Formula, Symmetry, Case, Theory, Remark, Result, lab value
hexagonal Ti₄AlC₃, #194, -, GGA-PBEsol, -, density 4.47 g/cc; energy relative to competing phases 1 meV/atom; electronic DOS g(E_F) 0.25 per eV per atom, -
antifluorite Mg₂Si, -, copper at an interstitial site, "the study of a defect (r²SCAN, against HSE06's band edges)", -, "ΔE_f of the defect at midgap under optimal growth conditions for its formation 1.35 eV; ΔE_f of the interstitial (E_F at mid-gap, μ of the pure element) 1.07 eV", -
WBe12, I4/mmm, (111) surface, r²SCAN, -, surface energy per unit area 2.55 J/m², -
hexagonal ZrSb, #194, (101̄2) surface plane, r²SCAN, -, workfunction 3.52 eV, -
tetragonal ThRuAsN, #129, -, r²SCAN, -, modulus of elasticity in shear 55 GPa; Young modulus 143 GPa, -
tetragonal Ir₃Ge, #140, (101) surface plane, r²SCAN, -, adsorption energy E_ads of H at the r2SCAN level -0.615 eV, -
tetragonal WIr₂Zn, #123, -, r²SCAN, -, density 18.42 g/cc; energy relative to competing phases -6 meV/atom; cohesive energy (E_coh) 6.26 eV per atom; electronic DOS g(E_F) 0.42 per eV per atom, -
tetragonal Tl₄PbTe₃, #140, (112) surface plane, r²SCAN+rVV10, perhaps lowered by a distortion, surface energy per unit area 0.37 J/m², -
orthorhombic Ba₂WO₅, #62, -, r²SCAN+rVV10, -, E_f -3.01 eV per atom, -
mullite-type Bi₂Fe₄O₉, -, -, r²SCAN+U, -, atomic volume 13.7 A^3/atom, volume = 13.34 Å³/atom (diffraction)
monoclinic Zr₅N₄, #12, -, r²SCAN, -, magnetic moment 0.00 Bohr magnetons per atom, -
Hg3In2Se3S3, R3, (10-14) surface, r²SCAN+rVV10, -, surface energy per unit area 0.45 J/m², -